Calculated properties

Compound; Space group; System; Method; Remark; Result; experiment
Ge6SiC; Cm; -; HSE; -; DOS within ~0.2 eV of EF 0.036 states/eV per atom; -
Au2AgSn; P4/mmm; neutral Au-on-Ag antisite defect (AuAg), 32-atom cell, from the pure elements; GGA-PBEsol; -; E_f 0.04 eV; -
Ca4PdAg; P4/mcc; -; SevenNet-0 (machine-learned potential); -; bulk modulus K 28 GPa; -
Ca2LaGa6; P-31m; neutral Ca vacancy (VCa), 54-atom cell, from the pure elements; LDA; doubtful: it includes the strain energy of another functional's geometry; E_f 3.42 eV; -
NbIr8 (110) surface; I4/mmm; 11.6 Å film; LDA; -; computed band gap 0.00 eV; -
VWTaC3; P3m1; substitutional Sn impurity at the vanadium site (Sn_V), 1 in 4; HSE; -; ΔE_sub 5.41 eV; -
monoclinic Cu2SiS3; Cc; substitutional Fe impurity at the Si site (FeSi), 1 in 6; PET-OMat-S (machine-learned potential); -; ΔE_sub 0.61 eV; -
In2Ga5P2As5; Cm; neutral In vacancy (VIn) (next to 1 As and 3 P), 42-atom cell, from the pure elements; GGA-PBEsol; -; E_f 3.74 eV; -
MnFeGe; P-62m; neutral Mn vacancy (VMn), 27-atom cell; EV93; -; "DOS within ~0.4 eV of EF 0.737 states/eV per atom; spin polarization P close to the Fermi level -35.54 %; total spin magnetic moment of the cell 39.89 μB; largest on-site spin moment 3.091 μB"; -
TiTaCo2Al4; Pmm2; -; optB86b-vdW; -; DOS within ~0.4 eV of EF 0.538 states/eV per atom; -
LaLuW3O12; Cc; -; r²SCAN; -; atomic volume 14.1 Å^3/atom; -
LaLuAl2O6; P4/mmm; -; HSE06+BSE; -; index of refraction at 589 nm (excitons included) 2.152; -
Ti4Cu2O; Fd-3m; substitutional Zn impurity at the Cu site (ZnCu), 1 in 8; SOGGA; -; "DOS within ~0.4 eV of EF 0.908 states/eV per atom; spin polarization P close to the Fermi level -4.87 %; total spin magnetic moment of the cell 3.079 μB; largest on-site spin moment 0.223 μB"; -
RbSbF3Br (010) surface; P-1; 20.4 Å film; HSE; -; EA 1.72 eV; -
Y2Au3AgGa4; P-4m2; -; r²SCAN; -; "lattice parameter a 4.257 Å; c-axis lattice parameter 10.78 Å"; -
YNi2Ga; -; (11-20) slab, about 12 Å thick (on the ordered crystal's own axes), with In for the outermost Ga; GGA-PBEsol; -; E_vac − EF 4.32 eV; -
FeCoTe4; P2/m; -; HSE; -; computed band gap 0.00 eV; -
Pt3Ag2; P1; neutral Ag vacancy (site 2 of 4), 30-atom cell, Pt-rich; r²SCAN+SOC; doubtful: it includes the strain energy of another functional's geometry; E_f 1.11 eV; -
Zr2IrP; P-1; substitutional Ti impurity at the Zr site (TiZr) (next to 3 Ir and 4 P), 1 in 16; GGA-PBEsol; -; DOS within ~0.4 eV of EF 0.710 states/eV per atom; -
NaAg2Bi3ZrS8; C2/m; -; GGA-PBEsol; -; atomic volume 22.8 Å^3/atom; -
AuTlS2; P4/mbm; -; GGA-PBEsol; -; formation enthalpy -0.18 eV per atom; -
Ir4Rh5; I4/mmm; neutral Rh-on-Ir antisite defect (RhIr), 27-atom cell; r²SCAN; -; DOS within ~0.4 eV of EF 1.116 states/eV per atom; -
alpha-silver gallium oxide; R-3m; -; HSE; -; atomic volume 12.0 Å^3/atom; AgGaO2 (Pna21): volume 13.59 Å³/atom (293 K, diffraction)
Rb2KNb3O9; P3m1; -; HSE; -; "density ρ 5.210 g/cm^3; mean NN distance 2.049 Å; lattice parameter a 5.738 Å; c-axis lattice parameter 7.071 Å; average distance d_avg from K to the 12 nearest atoms 2.871 Å; average distance d_avg from Rb to the 12 nearest atoms 2.881 Å"; -
L12 FePd3; Pm-3m; -; LDA; -; "DOS within ~0.4 eV of EF 1.081 states/eV per atom; spin polarization P close to the Fermi level -51.52 %; largest on-site spin moment 3.223 μB; MAE per atom (> 0 for easy axis) 0.000 meV atom⁻¹; magnetocrystalline anisotropy energy density (positive for an easy axis) 0.000 MJ/m³; M_orb for the most magnetic atomic species 0.078 μB"; ordered moment 2.73 μB (AuCu3 type, for Fe, literature value, atomic order possibly incomplete)
ZrCuGa; P-6m2; neutral interstitial Cu (Cu_i), 36-atom cell; r²SCAN+D3(BJ)-ATM; -; DOS within ~0.4 eV of EF 0.396 states/eV per atom; -
LaPtAs; P-6m2; (11-20) surface, 4.3 Å film; PET-OMat-S (machine-learned potential); -; surface energy 1.05 J m-2; -
majindeite (Mg2Mo3O8); -; substitutional Cu impurity at the Mg site (CuMg) (6-fold site), 1 in 4; LDA; doubtful: it includes the strain energy of another functional's geometry; ΔE_sub 4.96 eV; -
Ba6PdN; C2/m; -; BEEF-vdW; -; DOS within ~0.4 eV of EF 1.052 states/eV per atom; -
V2Co; I4/mcm; -; HSEsol; -; computed band gap 0.00 eV; -
ordered Mg0.4Cd0.6S0.2Te0.8 (11-20) surface; R3m; 6.7 Å film; HSE; -; computed minimum direct band gap 2.637 eV; -
Rb3NbSeSTe2; Cm; -; r²SCAN+rVV10; -; "hole effective mass mh* harmonically averaged over directions 0.958 m₀; energy relative to the composition-weighted average of Rb3NbSe2Te2 and Rb3NbS2Te2 in their Fmm2 forms -1.082 meV atom⁻¹"; -